Simulation summary

| Crystal | Space group | Case | Theory | Remark | Theoretical lowest direct band-gap energy E_dir [eV] | experiment |
|---|---|---|---|---|---|---|
| ScInN2 | R-3m | (11-20)-oriented surface, 9.8 Å thick layer | DFT (PBEsol) | - | 0.468 | - |
| Ga2PBi | R3m | (11-20)-oriented surface, 8.4 Å thick layer | DFT (PBE) | - | 0.714 | - |
| rocksalt LiCl | Fm-3m | (1 1 0)-oriented surface, 7.2 Å thick layer | DFT (PBE) | - | 5.133 | bulk LiCl (rock-salt, Fm-3m): band gap 9.5 eV (approximate) |
| InS | P63/mmc | nanosheet, layer count 2 | HSE06@PBE | - | 2.131 | bulk InS (Pnnm): smallest direct gap 2.45 eV (single crystal, 290 K, electroreflectance) |
| LaTaO4 | I-4m2 | - | DFT (PBEsol) | - | 3.010 | - |
| InSb | - | (10-10) film, about 12 Å thick, with As for the outermost Sb | DFT (r2SCAN) | - | 0.816 | - |
| In3GaP2As2 | Cm | - | MS2 | - | 0.601 | - |
| MgCdSe2 | P63mc | (10-10)-oriented surface, 3.7 Å thick layer | RPBE | - | 2.526 | - |
| WMoS4 | Pmmn | nanosheet, layer count 2 | DFT (LDA) | - | 1.625 | bulk Mo0.5W0.5S2 (alloy, 2H, P63/mmc): smallest direct gap 1.94 eV (80 K, reflectance spectroscopy) |
| SnGe4Se2Te3 | Cm | (010) surface, 4.1 Å film | HSE06@PBE | doubtful | 1.031 | - |
| ZrOSe | P4/nmm | (1 0 0)-oriented surface, 5.5 Å thick layer | DFT (r2SCAN) | - | 1.152 | - |
| SnSiO4 | Pc | (0 1 0)-oriented surface, 5.3 Å thick layer | HSE06@PBE | - | 4.654 | - |
| chalcopyrite CuInSe2 | I-42d | (1 1 0)-oriented surface, 6.1 Å thick layer | HSEsol | - | 1.924 | bulk CuInSe2 (chalcopyrite, I-42d): band gap 1.04 eV (300 K) |
| α-CdSO4 | Pmn21 | (100) surface, 13.0 Å film | DFT (LDA) | - | 3.161 | - |
| MoO3-II | - | nanosheet, layer count 2 | HSEsol | - | 4.124 | MoO3 (orthorhombic alpha-MoO3, Pnma): smallest direct gap 3.2 eV (nanostructure, diffuse reflectance spectroscopy) |
| WMoS3Se | Cm | nanosheet, 1L | DFT (LDA) | - | 1.853 | - |
| wurtzite MgO | - | (11-20)-oriented surface, 9.9 Å thick layer | r2SCAN+D4 | - | 3.799 | bulk MgO (NaCl type, Fm-3m): band gap 8.0 eV |
| BiSi2TaO8 | I-4m2 | (1 0 0)-oriented surface, 10.3 Å thick layer | DFT (PBE) | - | 2.407 | - |
| InGaN2 | Cm | (0 1 0)-oriented surface, 8.4 Å thick layer | vdW-DF2 | - | 0.756 | In0.5Ga0.5N (alloy, wurtzite, P63mc): band gap 1.75 eV (film, 295 K, optical absorption) |
| BeZnO2 | P3m1 | (11-20) surface, 7.4 Å film | HSE06@PBE | - | 4.242 | - |
| rocksalt AlN | - | (0 0 1)-oriented surface, 4.0 Å thick layer | PBE0@PBE | - | 4.878 | AlN (F-43m): smallest direct gap 5.93 eV (film, spectroscopic ellipsometry) |
| In2GaAlN4 | Cm | (010) surface, 5.0 Å film | HSE06@PBE | - | 1.684 | - |
| CdHg2Zn3Se6 | Cm | (010) surface, 19.0 Å film | PBEsol+D3 | - | 0.590 | - |
| Mo2S3Se | C2/m | - | rev-vdW-DF2 | - | 1.393 | - |